hexagonal C1 Si1 (space group P6₃/mmc, hexagonal), uniaxial strain ∥ [11-20]: +2% by CHGNet 0.3.0 (machine-learned potential) => volume per atom 8.5 Å³ per atom; vs lab value: unstrained C1 Si1 (R3m): volume 10.35 Å³/atom (diffraction)
Ag by PBE+D2 => calculated energy band gap 0.00 eV; vs lab value: band gap 0 eV (a metal, no gap)
NiCu3Al3 (space group Cm) by PET-OMat-S (machine-learned potential) => volume per atom 12.7 Å³ per atom
BiFeO3 (space group R3c), on the lattice of BiNiO3 by DFT (PBE) => calculated energy band gap 0.00 eV
orthorhombic Nb1 O6 Pb2 Sc1 (space group Pmm2, orthorhombic), uniaxial strain ∥ [010]: +0.8% by TPSS => strain energy per atom 0.421 meV per atom, stress along the uniaxial loading direction (positive for tension) 1.441 GPa
FeSi-type RuSi (space group P213), -1.5% biaxial strain in the (001) plane by CHGNet 0.3.0 (machine-learned potential) => lowest optical-branch frequency at the BZ center (negative for an imaginary mode) 11.72 cm⁻¹
orthorhombic In1 Sb1 (space group Immm, orthorhombic) by DFT-LDA => formation energy from the elements -0.02 eV atom⁻¹; vs lab value: In1 Sb1 (cubic, F-43m): formation enthalpy -30.5 kJ/mol (298 K)
monoclinic Cr1 Mn1 O8 V2 (space group C2/m, monoclinic) by MACE-MPA-0 (machine-learned potential) => lowest optical-branch frequency at the BZ center (negative for an imaginary mode) -87.33 cm⁻¹
trigonal O4 Sn1 Zn3 (space group P3m1, trigonal), P = 8 GPa by DFT (PBEsol) => a-axis length 3.189 Å, unit-cell parameter c 11.24 Å, density 6.354 g cm⁻³, mean NN distance 1.973 Å, min. O–1NN distance 1.929 Å, distance from O to its farthest first-shell neighbor 2.234 Å
tetragonal O6 Sn1 Sr1 Ti2 (space group P4/mmm, tetragonal), P = 8 GPa by DFT (PBE) => calculated Eg^dir 1.595 eV
tetragonal Bi1 Ge1 In1 Se4 (space group I-4m2, tetragonal) by DFT (PBEsol) => formation energy from the elements -0.26 eV atom⁻¹
orthorhombic ordered Ti₀.₅Hf₀.₅O₂ (space group Cmmm, orthorhombic) by HSE06 hybrid DFT => calculated Eg^dir 3.883 eV